DFT results

formula	symmetry	measured	functional	result
AuRbS	Cmcm	volume = 29.63 Å³/atom (diffraction)	PBE	mean atomic volume 32.6 Å³ per atom
Al5Tc2	C2/m	-	the RPA on formation and cohesion (on PBEsol's orbitals)	RPA formation energy -0.47 eV atom⁻¹; RPA cohesive energy 4.71 eV atom⁻¹
Heusler AlTiPd2	Fm-3m	-	r2SCAN	elastic shear modulus 32 GPa; Young's modulus 91 GPa
Ag3BS3	R3	-	r²SCANh	net spin moment 0.00 Bohr magnetons per atom
Bi2SrO6	P-31m	-	r²SCAN+rVV10	density ρ 7.03 g/cm³; decomposition energy (negative if stable) 34 meV atom⁻¹; energy of cohesion 4.23 eV atom⁻¹
GaAgRb2F6	Fm-3m	-	r2SCAN	net spin moment 0.00 Bohr magnetons per atom
TiO2-II	Pbcn	density = 4.37 g/cm³ (srilankite); TiO2 (anatase, I41/amd): smallest direct gap = 3.5 eV	HSE06	theoretical smallest direct gap 4.30 eV; density ρ 4.37 g/cm³; decomposition energy (negative if stable) 29 meV atom⁻¹
CoMnCr2P2	Pmc2_1	-	r2SCAN	largest local moment 2.68 Bohr magnetons; spontaneous magnetization 0.00 T
KBaBi2O6	Fm-3m	-	PBE	formation energy from the elements -1.47 eV atom⁻¹
CuAg2O2	Immm	-	HSE06	theoretical smallest direct gap 0.95 eV; density ρ 7.58 g/cm³
CuInP2S6 (copper indium thiophosphate)	P31c	-	r²SCAN+rVV10	mean atomic volume 21.0 Å³ per atom
SnPt2Sr2	C2/c	-	r2SCAN	density ρ 9.06 g/cm³; decomposition energy (negative if stable) -34 meV atom⁻¹; energy of cohesion 4.60 eV atom⁻¹; electronic DOS g(E_F) 0.52 per eV per atom
ZnDyRbTe3	Cmcm	-	r2SCAN	exothermicity of the O2 uptake reaction 7.57 eV per molecule; relative mass taken up as O2 in the first step 2.3 %
MoLu3Sm3Te2	P-62m	-	the free ion's multiplets	300 K effective moment of the f-block ion in the free-ion limit 1.6 Bohr magnetons
Ce4Ba3O9	R3	-	r2SCAN	largest local moment 0.93 Bohr magnetons; spontaneous magnetization 0.15 T; abs(P(E_F)) 97 %; energy by which FM order is favored over the best competing order 3 meV per magnetic atom
Fe2La2O3S2	I4/mmm	-	r2SCAN	density ρ 5.70 g/cm³; decomposition energy (negative if stable) 35 meV atom⁻¹; energy of cohesion 5.85 eV atom⁻¹